We ran r2SCAN+SOC on ordered Mo0.625W0.375 (P4/mmm) and found that its average DOS within approximately ±0.2 eV of the Fermi level is 0.458 states/eV per atom.
When CdHgZn2S4 (P3m1) is calculated with DFT (PBEsol), the effective mass of electrons is 0.10 m_0.
We ran r2SCAN meta-GGA on Cd5ZnSeS3Te2 (Cm) ((010) plane strained biaxially by -2%) and found that its minimum optical phonon frequency ω_min at the Γ point (imaginary modes negative) is 31.97 cm-1.
When Mg2CdZnO4 (P-4m2) is calculated with optPBE-vdW (remark: doubtful), the mh* (harmonic average over directions) is 0.749 m_0.
We ran r2SCAN meta-GGA on Rb3AlGa2O6 (C2/m) and found that its mh* (harmonic average over directions) is 1.432 m_0, its Hill-averaged shear modulus GH is 65.26 GPa, its E_Hill is 166.7 GPa, its isotropic Poisson ratio (VRH) is 0.277 and its polycrystalline longitudinal sound velocity is 6.138 km s⁻¹.
As measured, Ba3SiO5 (I4/mcm) has a = 7.302, c = 11.218 Å (diffraction). We ran r2SCAN meta-GGA on Ba3SiO5 (I4/mcm) and found that its unit-cell edge length a is 7.298 Å, its c-axis length is 11.27 Å, its volumetric mass density is 5.752 g/cm³, its average distance from each atom to its closest neighbor is 2.116 Å and its mean Ba–neighbor distance (8 nearest neighbors) is 2.868 Å.
When Ta4ZrVN6 (P-6) is calculated with HSE06 hybrid DFT, the average DOS within approximately ±0.4 eV of the Fermi level is 0.131 states/eV per atom.
We ran r2SCAN meta-GGA on AuCoP (F-43m) and found that its total magnetic moment per atom is 0.5 Bohr magnetons per atom.
When GaAlNAs (P3m1) (at 3 GPa) is calculated with r2SCAN meta-GGA, the dilatation ΔV/V is -2.792 %.
When YScPdCu (Amm2) is calculated with DFT-LDA, the theoretical E_gap is 0.0 eV.
We ran HSE06 hybrid DFT on Rh5Cu (P4/mmm) and found that its average DOS within approximately ±0.2 eV of the Fermi level is 0.879 states/eV per atom.
When LaTiTaO6 (P-31c) (+0.5% biaxial strain in the (0001) plane) is calculated with r2SCAN meta-GGA, the ⟨ε∞⟩ is 4.553, the polarization-averaged long-wavelength refractive index is 2.134 and the Δn (ne − no) is -0.219.